DFT results

Formula	Symmetry	Case	Theory	Remark	Result	experiment
PbBr2	Pnma, No. 62	+2% uniaxial strain along [100]	r2SCAN+rVV10	-	strain energy Es 0.801 meV/atom; axial stress under uniaxial loading (tensile positive) 0.428 GPa	-
LiCl	P63mc	+3% shear strain between [0001] and [11-20]	LDA	-	lowest zone-center optical phonon frequency (negative if imaginary) 77.89 1/cm	-
HfZrNbN3	P3m1, No. 156	+2.4% biaxial strain in the (0001) plane, other dimensions held	PET-OMat-S (machine-learned potential)	-	strain energy Es 22.40 meV/atom; mean in-plane stress σ∥ (positive = tensile) 12.21 GPa	-
InGaSe2	R3m	at 4 GPa	LDA	-	V/N 23.5 Å³ per atom	-
AlB5P6	Pm, No. 6	-	rev-vdW-DF2	-	V/N 13.1 Å³ per atom	-
Ge2STe	Pm, No. 6	+2% biaxial strain in the (001) plane, other dimensions held	PBE	-	strain energy Es 5.556 meV/atom; mean in-plane stress σ∥ (positive = tensile) 1.593 GPa	-
SiC	P-6m2, No. 187	-	r²SCAN	-	Voigt–Reuss–Hill shear modulus 173.1 GPa; Young's modulus (Voigt–Reuss–Hill average) 404.8 GPa; elastic stiffness c11 502.8 GPa; elastic stiffness c12 88.50 GPa; elastic stiffness c13 26.23 GPa	SiC (alpha, P63mc): shear modulus 178 GPa (ceramic, 298 K, sintered, >98 wt% SiC, bulk density 3.14-3.18 g/cm3); SiC (α (hexagonal), P63mc): Young's modulus 440 GPa
WP	P-6m2, No. 187	-	CHGNet 0.3.0 (machine-learned potential)	without LO-TO splitting	maximum zone-center phonon frequency (no LO-TO splitting) 258 1/cm	-
SiSn	R3m	-	AM05	-	enthalpy of formation 0.17 eV/atom	-
NbRu2Al	Fm-3m	-	PET-OMat-S (machine-learned potential)	-	enthalpy of formation -0.62 eV/atom	-
RuIrCuPt	P4mm, No. 99	-	SevenNet-l3i5 (machine-learned potential)	-	enthalpy of formation -0.04 eV/atom	-
Pb2FeTaO6	Fm-3m, No. 225	+2% uniaxial strain along [111]	PBEsol	not the ground state	V/N 12.8 Å³ per atom	-
wurtzite AlSb	-	-	PBEsol	-	calculated bandgap 0.97 eV	AlSb (sphalerite, F-43m): band gap 1.58 eV (300 K, indirect)
Cu2InGaO4	P-3m1, No. 164	+2.4% uniaxial strain along [1-100]	MACE-MPA-0 (machine-learned potential)	-	strain energy Es 2.893 meV/atom; axial stress under uniaxial loading (tensile positive) 2.921 GPa	-
FeSe	-	sheet, +1.5% biaxial strain in its plane	PW91+SOC	doubtful	calculated bandgap 0.00 eV	-
La2TiFeO6	P4/mmm, No. 123	at 5 GPa	PBEsol	-	V/N 11.1 Å³ per atom	-
Sr2NbSnO6	C2/m, No. 12	-	SevenNet-l3i5 (machine-learned potential)	-	incompressibility 121 GPa	-
CsBa2AsBr2	P-6m2, No. 187	+1.5% biaxial strain in the (0001) plane	r²SCAN	-	lowest zone-center optical phonon frequency (negative if imaginary) 31.45 1/cm; orientationally averaged electronic relative permittivity εr,∞ 4.333	-
SnO2	P3_221, No. 154	-	PBE	-	V/N 18.3 Å³ per atom	SnO2 (P42/mnm): volume 11.97 Å³/atom (diffraction)
Heusler LaCu2In	-	-4.5% uniaxial strain along [111], other dimensions held	PET-OMat-S (machine-learned potential)	-	lowest zone-center optical phonon frequency (negative if imaginary) 80.50 1/cm	-
ZrMoSe2Te2	P3m1, No. 156	-	PBE+D3(BJ)	-	V/N 24.0 Å³ per atom	-
PbSrHf2O6	P4/mmm, No. 123	-	SevenNet-0 (machine-learned potential)	-	enthalpy of formation -2.99 eV/atom	-
SrH4O3	Pmc2_1, No. 26	+1.6% biaxial strain in the (100) plane	optB88-vdW	-	strain energy Es 1.250 meV/atom; mean in-plane stress σ∥ (positive = tensile) 1.328 GPa	-
Ga2PN	P-4m2, No. 115	at 2 GPa	HSEsol	-	calculated minimum direct band gap 0.243 eV	-
PdAl	Pm-3m, No. 221	on the lattice of PdCu	MACE-MPA-0 (machine-learned potential)	-	incompressibility 201 GPa	-
zinc-blende GaN	F-43m, No. 216	-	GFN1-xTB (tight binding)	without LO-TO splitting	maximum zone-center phonon frequency (no LO-TO splitting) 409 1/cm	highest zone-centre phonon 552 cm⁻¹
In2Ga3AlAs6	P3m1	-	PBE	-	V/N 25.7 Å³ per atom	-
Gd6Pt13Ga4	Im-3m, No. 229	-	PBE+U	-	cell length a 9.613 Å	-
Zn5S3SeTe	Imm2, No. 44	-	WC	-	electron effective mass m* 0.13 m0	-
hexagonal close-packed Lu	-	-	PBEsol+SOC	-	D(E) averaged from about 0.2 eV below to about 0.2 eV above EF 1.727 states/eV per atom; average Fermi velocity 2.889 10⁵ m/s	-
Mg2TiSiO6	R3, No. 146	-3.6% uniaxial strain along [0001]	r²SCAN	-	calculated bandgap 3.72 eV	-
Ta3W2C5	R-3m	at 4 GPa	r²SCAN	doubtful	D(E) averaged from about 0.2 eV below to about 0.2 eV above EF 0.310 states/eV per atom	-